DFT results

Calculations on Cu<sub>2</sub>GaAlSe<sub>4</sub> (#82) with hybrid DFT (HSE06) yield a calculated minimum direct band gap of 1.79 eV, a D<sub>calc</sub> of 5.08 g/cm3 and a signed distance to the hull of all other phases (positive above) of 1 meV per atom.
Calculations on double perovskite Ca<sub>2</sub>MnReO<sub>6</sub> with hybrid DFT (HSE06) yield a calculated minimum direct band gap of 1.45 eV.
With HSE06+D3, we obtain for ScBr<sub>2</sub>Cl (#12) a calculated minimum direct band gap of 4.08 eV, a D<sub>calc</sub> of 3.53 g/cm3 and a signed distance to the hull of all other phases (positive above) of 7 meV per atom.
Calculations on HfSe<sub>2</sub> (#164) with HSE06+D3 yield a calculated minimum direct band gap of 2.06 eV, a D<sub>calc</sub> of 7.86 g/cm3 and a signed distance to the hull of all other phases (positive above) of -169 meV per atom. Experiment gives it a smallest direct gap of 2.02 eV (1T, reflectivity) and a density of 7.46 g/cm³.
Calculations on Ba<sub>2</sub>OTe (#129) with HSEsol yield a calculated minimum direct band gap of 1.52 eV, a calculated E<sub>g</sub>^SOC of 1.37 eV, a D<sub>calc</sub> of 4.86 g/cm3 and a signed distance to the hull of all other phases (positive above) of 233 meV per atom. In the lab, Ba2OTe (P4/nmm) shows an optical gap of 2.93 eV (for light polarised perpendicular to c, at an unstated temperature, by optical absorption, on a thin flake of a single crystal) and an optical gap of 3.0 eV (approximate value).
Calculations on MgCdSe<sub>2</sub> (#115) with DFT (r2SCAN) yield a calculated minimum direct band gap of 2.04 eV.
With hybrid DFT (HSE06), we obtain for CdBeTe<sub>2</sub> (#115) a calculated minimum direct band gap of 2.50 eV and a calculated E<sub>g</sub>^SOC of 2.05 eV.
Calculations on Ag2GaBS4 (I-4) with hybrid DFT (HSE06) yield a calculated minimum direct band gap of 3.00 eV.
Calculations on AgGaTeSe (#9) with hybrid DFT (HSE06) yield a calculated minimum direct band gap of 1.25 eV.
With hybrid DFT (HSE06), we obtain for AgZn<sub>3</sub>InS<sub>5</sub> (#1) a calculated minimum direct band gap of 2.41 eV and a calculated E<sub>g</sub>^SOC of 2.41 eV.
With DFT (r2SCAN), we obtain for B2 MgO a calculated minimum direct band gap of 4.52 eV. Experimentally, MgO (rock salt, Fm-3m) has a band gap of 7.83 eV.
Calculations on In<sub>5</sub>As<sub>3</sub>Se<sub>3</sub> (#8) with hybrid DFT (HSE06) yield a calculated minimum direct band gap of 1.12 eV.
With hybrid DFT (HSE06), we obtain for Bi<sub>2</sub>CoFeO<sub>6</sub> (#146) a calculated minimum direct band gap of 3.06 eV.
With hybrid DFT (HSE06), we obtain for KPt2S3 (R-3m) a calculated minimum direct band gap of 2.08 eV and a calculated E<sub>g</sub>^SOC of 2.00 eV.
With hybrid DFT (HSE06), we obtain for SrZnO<sub>2</sub> (#62) a calculated minimum direct band gap of 3.85 eV and a calculated E<sub>g</sub>^SOC of 3.84 eV. In experiments on SrZnO2 (Pnma), the band gap is 3.95 eV (nanostructure, optical absorption edge).
Calculations on AuGeAs (C2) with hybrid DFT (HSE06) yield a calculated minimum direct band gap of 0.83 eV.
With hybrid DFT (HSE06), we obtain for VBO<sub>4</sub> (#82) a calculated minimum direct band gap of 4.55 eV.
Calculations on Li<sub>3</sub>La<sub>5</sub>Ti<sub>6</sub>Nb<sub>2</sub>O<sub>26</sub> (#3) with r²SCANh yield a calculated minimum direct band gap of 3.53 eV, a calculated E<sub>g</sub>^SOC of 3.41 eV, a D<sub>calc</sub> of 5.15 g/cm3 and a signed distance to the hull of all other phases (positive above) of 32 meV per atom.
With hybrid DFT (HSE06), we obtain for Ga<sub>2</sub>SiSe (#122) a calculated minimum direct band gap of 1.84 eV.
With hybrid DFT (HSE06), we obtain for cubic perovskite RbMgF<sub>3</sub> a calculated minimum direct band gap of 9.57 eV.
Calculations on GeS<sub>2</sub> (#137) with HSE06+D3 yield a calculated minimum direct band gap of 2.51 eV, a D<sub>calc</sub> of 3.53 g/cm3 and a signed distance to the hull of all other phases (positive above) of 17 meV per atom. When GeS2 (phase not stated) is measured, the density is 3.09 g/cm³.
Calculations on BaLaCuTe<sub>3</sub> (#62) with HSEsol yield a calculated minimum direct band gap of 1.28 eV, a D<sub>calc</sub> of 6.13 g/cm3 and a signed distance to the hull of all other phases (positive above) of -14 meV per atom.
With hybrid DFT (HSE06), we obtain for Cu2SiSe3 (Cc) a calculated minimum direct band gap of 1.40 eV.
Calculations on Y<sub>2</sub>O<sub>2</sub>(O<sub>2</sub>) (#164) with hybrid DFT (HSE06) yield a calculated minimum direct band gap of 5.16 eV, a calculated E<sub>g</sub>^SOC of 4.80 eV, a D<sub>calc</sub> of 4.95 g/cm3 and a signed distance to the hull of all other phases (positive above) of 135 meV per atom.
With r²SCAN0, we obtain for Zn<sub>2</sub>HfO<sub>4</sub> (#12) a calculated minimum direct band gap of 5.66 eV, a D<sub>calc</sub> of 7.01 g/cm3 and a signed distance to the hull of all other phases (positive above) of 66 meV per atom.
With hybrid DFT (HSE06), we obtain for Sr<sub>6</sub>Y<sub>2</sub>Al<sub>4</sub>O<sub>15</sub> (#5) a calculated minimum direct band gap of 5.80 eV.
Calculations on Rh<sub>2</sub>TeO<sub>6</sub> (#58) with r²SCAN+U yield a calculated minimum direct band gap of 0.77 eV.
Calculations on Ca<sub>2</sub>TiSnSi<sub>2</sub>O<sub>10</sub> (#2) with hybrid DFT (HSE06) yield a calculated minimum direct band gap of 5.12 eV, a D<sub>calc</sub> of 4.04 g/cm3 and a signed distance to the hull of all other phases (positive above) of 3 meV per atom.
With hybrid DFT (HSE06), we obtain for Zn<sub>5</sub>OS<sub>4</sub> (#119) a calculated minimum direct band gap of 2.79 eV.
Calculations on GaV<sub>3</sub>O<sub>9</sub> (#15) with DFT (r2SCAN) yield a calculated minimum direct band gap of 2.86 eV.
Calculations on TiV<sub>2</sub>O<sub>7</sub> (#205) with r²SCAN+U yield a calculated minimum direct band gap of 2.51 eV.
With hybrid DFT (HSE06), we obtain for BiScTe<sub>3</sub> (#160) a calculated minimum direct band gap of 1.44 eV.